1. CaMgGe2P4 (No. 82): hybrid DFT (HSE06) calculated Eg 1.8 eV
2. Hf2Co3Ni4 (No. 12): SevenNet-l3i5 (machine-learned potential) isotropic shear modulus μ (Hill approximation) 66.90 GPa, VRH-averaged elastic modulus E 179.1 GPa, ν (Hill average) 0.338, longitudinal wave speed cL in a polycrystal 4.969 km/s, transverse sound velocity vt of the polycrystalline aggregate 2.456 km/s, Debye temperature (elastic) 351.0 K
3. TiAg (No. 227): rev-vdW-DF2 (remark: doubtful: it includes the strain energy of another functional's geometry) relative energy E_rel (reference: R-3m ordering) 114.5 meV atom⁻¹
4. NbCrB2 (No. 38): DFT-PBEsol atomic volume 10 Å^3/atom
5. C15Bi2O15W3 (P-1): r²SCAN+rVV10 atomic volume 17 Å^3/atom; vs expt.: volume 17.61 Å³/atom (diffraction)
6. C10H6F6N2O2 (No. 2): HSE06+D3(BJ) atomic volume 10 Å^3/atom; vs expt.: volume 10.64 Å³/atom (294 K, diffraction)
7. TiCu3 (Pmmn): BEEF-vdW calculated Eg 0.0 eV
8. Zn7S5SeTe (No. 160), +1% uniaxial strain along [0001]: hybrid DFT (HSE06) calculated Eg 1.1 eV
9. SnAsTe3 (No. 11): TPSS DOS near EF (about ±0.2 eV) 0.431 states/eV per atom
10. C20H14S2 (No. 14): rVV10 calculated Eg 1.1 eV
11. Cs2RbFeF6 (I4/m): hybrid DFT (HSE06) highest spin moment of any atom 4.344 μ_B
12. Sr2Pt3LiAs4 (No. 115), on the lattice of Sr2Pt3LiSb4: HSEsol calculated Eg 0.0 eV